| crystal | symmetry | theory | volume [Å³/atom] | experiment |
|---|---|---|---|---|
| Sn₅Pt₆ | C2/c, #15 | r²SCAN | 19.7 | - |
| Ir₃Ni₃Ca₂Sr | P2, #3 | r²SCAN | 16.8 | - |
| SrNa₃Cs₄SbTe₃ | C2/m, #12 | HSE06+D3 | 39.1 | - |
| Ni₈LaP₂ | C2/m, #12 | r²SCAN | 12.5 | - |
| YCu2ScTeSe3 | P3m1 | HSE06 | 23.8 | - |
| Rb₂TeS | R3m, #160 | r2SCAN+rVV10 | 39.1 | - |
| Ir₂Nd₂O₇ | Cmc2₁, #36 | r²SCAN | 12.8 | - |
| Y₂NaRbO₄ | P6₃mc, #186 | r²SCAN | 15.6 | - |
| FeVSi2O6 | Pbca | r2SCAN+U | 11.0 | - |
| Ga₂SbP | I-42d, #122 | r2SCAN+rVV10 | 23.9 | - |
| K₂ZnSbS₄H | P-1, #2 | r²SCAN | 24.8 | - |
| MgIn4Te4 | R-3m | GGA-PBEsol | 29.5 | - |
| La₄AsN₃ | Pmmn, #59 | r²SCAN | 23.4 | - |
| SnCa₄Te₅ | P2₁/m, #11 | r²SCAN | 35.1 | - |
| In₂SbAs | P2₁2₁2₁, #19 | r2SCAN+rVV10 | 30.7 | - |
| MoIn₂₃Sc₈S₄₈ | R3, #146 | r²SCAN | 21.9 | - |
| Mo₆N₇ | P6₃mc, #186 | r²SCAN | 9.9 | - |
| IrCoBi₂Se₂ | P2₁2₁2₁, #19 | r2SCAN+rVV10 | 20.4 | - |
| AlIn₃F₆ | Immm, #71 | r²SCAN | 17.8 | - |
| LiMg2Al2NbSi2O12 | P21 | r²SCAN | 11.1 | - |
| MnAl7Nb8O31F | Pm | r²SCAN | 12.0 | - |
| rhombohedral FeLaO₃ | - | HSE06 | 12.1 | FeLaO3 (Pnma): volume 12.10 Å³/atom (50 K, diffraction) |
| Be₂Zr | P6/mmm, #191 | r²SCAN | 13.7 | - |
| CuTlO₂ | Cmcm, #63 | r2SCAN+rVV10 | 16.1 | - |